- Zn$_{2}$V$_{2}$CrO$_{8}$ (Cmce): PBE+U maximum local spin moment 3.060 μ_B
- Al$_{4}$SbPAs$_{2}$ (Pm), -3% biaxial strain in the (001) plane, other dimensions held: HSE06@PBE calculated direct gap E$_{g}$,dir 1.040 eV
- ZrGeO4 (P21): SevenNet-0 (machine-learned potential) (remark: doubtful: it relaxed to a cell whose proportions differ from the given one's by over 8%; without LO-TO splitting) highest-frequency Γ mode without LO–TO splitting 727 cm⁻¹; vs experimental value: ZrGeO4 (I41/a): highest zone-centre phonon = 802 cm⁻¹ (powder, Raman spectroscopy)
- NaLuS$_{2}$ (R$\bar{3}$m): r2SCAN electron effective mass m* 0.51 m_e
- TiSiC2 (P63mc), +1.5% uniaxial strain along [0001]: PBE lowest Γ-point phonon frequency excluding acoustic modes (imaginary reported as negative) 77.20 cm⁻¹
- TaMo$_{2}$Cu$_{2}$Al$_{6}$ (Cm), -1.6% biaxial strain in the (001) plane: PBE cell volume per atom 14.8 A^3/atom
- LiNbO$_{3}$ (P4/mbm): SCAN calculated band gap 2.10 eV; vs experimental value: LiNbO3 (R3c): band gap = 4.0 eV (approximate value)
- PtPb2 (P31m): optB86b-vdW calculated band gap 0.00 eV
- GeSnO$_{3}$ (Amm2): PBE cell volume per atom 13.9 A^3/atom
- SnGe (F-43m): LDA E$_{f}$ 0.03 eV per atom
- o-HfO$_{2}$ (Pca2$_{1}$): RPBE (remark: doubtful: it includes the strain energy of another functional's geometry) E$_{f}$ -3.23 eV per atom; vs experimental value: HfO2 (hafnia): formation enthalpy = -1113 kJ/mol (298.15 K)
- Cu$_{3}$Se$_{2}$Te (P3m1), +2% biaxial strain in the (0001) plane: PBEsol (remark: doubtful) mean in-plane stress (negative in compression) 2.620 GPa
- KZnLaH6 (P3m1), +4.5% shear strain between [0001] and [1-100]: PET-MAD-S 1.6 (machine-learned potential) total energy per atom referenced to zero strain 3.291 meV per atom, shear stress τ 2.012 GPa
- antiperovskite Mn$_{4}$N (Pm$\bar{3}$m): PBEsol (remark: doubtful) net spin moment 0.27 μB/atom; vs experimental value: saturation moment per atom = 0.228 μB (ε, 77 K, magnetic measurement)
- ZnGa$_{2}$Se$_{4}$ (Fmm2): PBEsol cell volume per atom 23.5 A^3/atom
- Mg$_{4}$NSbCl$_{2}$ (I$\bar{4}$m2): PBEsol theoretical density 3.251 g/cc, average nearest-neighbor distance ⟨d$_{NN}$⟩ 2.400 Å, a-axis length 5.108 Å, length of lattice vector c 11.90 Å, Sb-site bond length averaged over the 6 nearest neighbours 2.758 Å
- half-Heusler TiNiSn, +2.25% biaxial strain in the (001) plane: rev-vdW-DF2 total energy per atom referenced to zero strain 12.81 meV per atom, mean in-plane stress (negative in compression) 5.004 GPa
- HfTaC$_{2}$ (P2/m), +1.2% uniaxial strain along [100]: r2SCAN mean density of states in a window of roughly ±0.4 eV centred on E$_{F}$ 0.243 states/eV per atom
- Pb3Zr2TiO9 (Pm), +2% biaxial strain in the (001) plane: PBEsol longest O–X distance (X = first-shell neighbor) 2.334 Å, ε$_{⊥}$ (normal to the (001) plane) -1.856 %
- YScGaN$_{3}$ (Cm): AM05 calculated direct gap E$_{g}$,dir 0.847 eV
- Sn$_{2}$Ge$_{2}$SSe$_{7}$ (Cm), +1% uniaxial strain along [001]: PET-MAD-S 1.6+D3(BJ) (machine-learned potential) cell volume per atom 24.2 A^3/atom
- W$_{2}$GeSi$_{3}$ (Cm), -2.4% biaxial strain in the (001) plane: PBE a-axis length 8.406 Å, unit cell dimension b 3.181 Å, length of lattice vector c 6.578 Å, theoretical density 10.65 g/cc, average nearest-neighbor distance ⟨d$_{NN}$⟩ 2.589 Å, shortest center-to-vertex distance in the Ge coordination polyhedron 2.598 Å
- TiPt$_{3}$SSe$_{7}$ (Pm), +0.8% uniaxial strain along [010]: r2SCAN+D3(BJ) mean density of states in a window of roughly ±0.4 eV centred on E$_{F}$ 0.169 states/eV per atom, total energy per atom referenced to zero strain 0.547 meV per atom, uniaxial normal stress (compression negative) 0.990 GPa
- Pb2SSe (R-3m): MS2 (remark: doubtful: it includes the strain energy of another functional's geometry) E$_{f}$ -0.53 eV per atom